Experimentally, LaRu2 (Fd-3m) has a volume of 19.10 Å³/atom (diffraction). optB86b-vdW predicts that C15 LaRu₂ has a V/N of 18.7 Å3/atom.
Experimentally, Pr2Te4O11 (C2/c) has a volume of 15.30 Å³/atom (diffraction). vdW-DF2 predicts that Pr₂Te₄O₁₁ (#15) has a V/N of 17.0 Å3/atom.
Experiment gives ScAlO3 (Pnma) a volume of 9.30 Å³/atom (283 K, diffraction). LAK predicts that ScAlO3 perovskite (Pnma) has a V/N of 9.4 Å3/atom.
As measured, WC (P-6m2) has a C33 of 972 GPa (single crystal) and a C44 of 328 GPa (single crystal). SCAN predicts that hexagonal WC (P-6m2) has an elastic stiffness coefficient c33 of 1007 GPa, an elastic stiffness coefficient c44 of 318 GPa and an elastic stiffness coefficient c66 of 242 GPa.
Experimentally, BPO4 (I-4) has an electronic permittivity of 2.7 (tetragonal I-4, single crystal, in the basal plane, 300 K, FTIR reflectivity). r2SCAN predicts that cristobalite-type BPO₄ (#82) has an optical dielectric constant of 2.53.
BEEF-vdW gives alpha-BeH₂ a computed minimum vertical gap between the valence and conduction bands of 6.20 eV.
r2SCANh gives the magnesium gallium sulfide MgGa₂S₄ (#15) (remark: of the electrons alone, at long wavelengths) a refraction index of 2.23 and a birefringence of 0.0754.
In the lab, YSi (Cmcm) shows a = 4.25 Å (on the paper's own axes). RPBE gives CrB-type YSi (Cmcm) an a of 4.311 Å, a unit-cell edge length b of 10.638 Å and a unit cell dimension c of 3.867 Å.
SCAN gives cubic VO a computed energy band gap of 1.88 eV.
r2SCAN predicts that Heusler Ni2VSn (Fm-3m) (remark: in its own antiferromagnetic order) has a net magnetic moment μ of 0.00 μB/atom.
As measured, SrGa2O4 (P21/c) has a volume of 14.42 Å³/atom (diffraction). r2SCAN+D4 predicts that SrGa2O4 (P21/c) has a V/N of 14.2 Å3/atom.
As measured, GaP (F-43m) has a highest zone-centre phonon of 364.8 cm⁻¹ (far-infrared ellipsometry). optB88-vdW gives zinc blende GaP (#216) (remark: without LO-TO splitting) an ω_max(Γ) of 345 cm⁻¹.
revPBE predicts that the lanthanum copper manganese sulfide La₄Cu₆MnS₁₀ (#2) has a Mn spin moment of 4.22 μ_B.
In experiments on Dy2S3 (Pnma), a = 7.282, b = 3.878, c = 15.14 Å (295 K, powder X-ray diffraction, on the paper's own axes). PBE predicts that the dysprosium sulfide Dy₂S₃ (#62) has an a of 7.313 Å, a unit-cell edge length b of 3.888 Å and a unit cell dimension c of 15.200 Å.
Experimentally, FeOCl (Pmmn) has a = 3.302, b = 3.78, c = 7.917 Å (diffraction, on the paper's own axes). LAK predicts that FeOCl (#59) has an a of 3.362 Å, a unit-cell edge length b of 3.753 Å and a unit cell dimension c of 7.938 Å.
When SrCl2 (Fm-3m) is measured, a = 6.98 Å (C1 (fluorite or antifluorite type)). HSE06 predicts that fluorite-type SrCl₂ (#225) has an a of 7.010 Å.